{"formula": "Be3MnAu3Ag", "sg": "R3", "xc": "GGA-PBE", "remark": "doubtful: it includes the strain energy of another functional's geometry", "formation energy [eV/atom]": 0.02}
{"formula": "FeGa2Te4", "sg": "P-42m", "case": "under an applied pressure of 6 GPa", "xc": "HSE", "magnetic moment [μB/atom]": 0.00}
{"formula": "Sr2HfGeO6", "sg": "Fm-3m", "xc": "PBEsol+U", "shear modulus (Hill average) [GPa]": 107.4, "Young's modulus (Hill average) [GPa]": 269.0, "elastic constant C11 [GPa]": 332.9, "elastic constant C12 [GPa]": 105.2, "elastic constant C44 [GPa]": 103.3}
{"formula": "In2O", "sg": "Pn-3m", "case": "under an applied pressure of 2 GPa", "xc": "r²SCAN", "density of states within about 0.2 eV of the Fermi level [states/eV per atom]": 0.432}
{"formula": "YAlO3", "sg": "R-3c", "xc": "GGA-PBEsol", "volume [Å³/atom]": 10.0, "expt.": "YAlO3 (P63/mmc): volume = 12.34 Å³/atom (diffraction)"}
{"formula": "MoSSe", "case": "two-dimensional crystal, biaxial in-plane strain ε = +6%", "xc": "Stillinger-Weber (force field)", "energy relative to the unstrained cell [meV/atom]": 73.69, "mean in-plane stress, positive in tension [N/m]": 5.656}
{"formula": "Zn4SeS3", "sg": "P-43m", "xc": "Stillinger-Weber (force field)", "volume [Å³/atom]": 20.8}
{"formula": "BaCaHf2O6", "sg": "P4/mmm", "xc": "GGA-PBE", "remark": "doubtful: it includes the strain energy of another functional's geometry", "formation energy [eV/atom]": -3.36}
{"formula": "body-centered cubic Al", "xc": "optB88-vdW", "calculated band gap [eV]": 0.00, "expt.": "Al (Fm-3m): band gap = 0 eV (a metal, no gap)"}
{"formula": "Ga2AlAs2Sb", "sg": "P3m1", "case": "[11-20] axis strained uniaxially by +1%", "xc": "r²SCAN", "lattice constant a [Å]": 4.123, "lattice constant c [Å]": 10.10, "density [g/cm³]": 4.861, "mean distance to the nearest neighbour [Å]": 2.486, "shortest distance from Ga to its first shell of neighbours [Å]": 2.448, "longest distance from Ga to its first shell of neighbours [Å]": 2.584}
{"formula": "LiBiBr4", "sg": "R-3m", "xc": "PET-MAD-S 1.6+D3(BJ) (machine-learned potential)", "bulk modulus [GPa]": 31}
{"formula": "SnSi3O8", "sg": "Immm", "xc": "GGA-PBE", "density [g/cm³]": 4.996, "mean distance to the nearest neighbour [Å]": 1.812, "lattice constant a [Å]": 5.681, "lattice constant b [Å]": 6.118, "lattice constant c [Å]": 6.330, "mean distance from the Sn site to its 6 nearest neighbours [Å]": 2.014}